| Compound | Space group | Case | Theory | Cell volume per atom [A^3/atom] | experimental value |
|---|---|---|---|---|---|
| calcium carbonate (CaCO3) | No. 62 | [001] axis strained uniaxially by -1% | PBE | 12.9 | unstrained CaCO3 (Pnma): volume = 12.53 Å³/atom (diffraction) |
| Mg2Zn2S3Se | No. 38 | biaxially strained by -1% in the (100) plane | PBE | 22.2 | - |
| LiYZn6P5 | I4mm | at 0.5 GPa | LDA | 16.6 | - |
| BST 50/50 (BaSrTi2O6) | No. 123 | biaxially strained by -0.75% in the (001) plane | LDA | 11.8 | - |